First-principles data

Cd4S3Se [Cm, monoclinic], -4.5% biaxial strain in the (001) plane; Stillinger-Weber (force field); ΔE vs. the undeformed cell: 42.44 meV atom⁻¹; average in-plane stress (tensile positive): -6.241 GPa
InScO3 [P3m1]; LDA; computed energy band gap: 1.1 eV
Ta3Si5 [P4/mmm, tetragonal], at 10 GPa; PET-OMat-S (machine-learned potential); cell volume per atom: 14 Å3/atom
hexagonal diamond silicon; modified Tersoff (force field); K0: 99 GPa [experiment: Si (Fd-3m): bulk modulus 98 GPa (isothermal)]
Sc3V3N8 [P-6, hexagonal]; PBE (remark: doubtful); electron effective mass m*: 1.97 mₑ
La6AgIn [P-6m2, hexagonal]; PBEsol; D_calc: 7.374 g cm⁻³; ⟨dNN⟩: 3.301 Å; length of lattice vector a: 7.098 Å; unit-cell parameter c: 5.450 Å; avg. NN distance at the La site (12 neighbors): 3.495 Å
Ba2SbPO6 [Fm-3m, cubic]; optB86b-vdW; computed energy band gap: 1.9 eV
Pb3SiGe4 [P3m1, trigonal], +0.75% uniaxial strain along [1-100]; MACE-MPA-0 (machine-learned potential); cell volume per atom: 30 Å3/atom
MoSSe, sheet; revPBE; computed energy band gap: 1.5 eV
In3AsSb2 [Imm2, orthorhombic], +1.5% uniaxial strain along [100], other dimensions held; PBE; ⟨dNN⟩: 2.762 Å; minimum first-shell distance around In: 2.693 Å; maximum first-shell bond length around indium: 2.883 Å
TiAgAl [P3m1, trigonal]; PBE; E_f: -0.1 eV atom⁻¹
W2SSe3 [P-6m2, hexagonal], P-6m2 order with 15% unlike pairs; PET-OMat-S+D3(BJ) (machine-learned potential); energy difference ΔE with respect to the P3m1 ordered configuration: 3.056 meV atom⁻¹
LiCdP [F-43m, cubic], on the lattice of LiZnP; revPBE (remark: doubtful); electron effective mass m*: 0.13 mₑ
WHf2SiO8 [P3m1, trigonal]; MACE-MPA-0 (machine-learned potential); cell volume per atom: 26 Å3/atom
wurtzite magnesium sulphide [P63mc, hexagonal]; PBEsol (remark: without LO-TO splitting); highest phonon wavenumber at q = 0 (without LO–TO splitting): 339 cm^-1 [experiment: MgS (Fm-3m): highest zone-centre phonon 240 cm⁻¹ (infrared spectroscopy)]
NbV6Fe6C8 [P6/m, hexagonal]; PBE; highest spin moment of any atom: 0.170 μB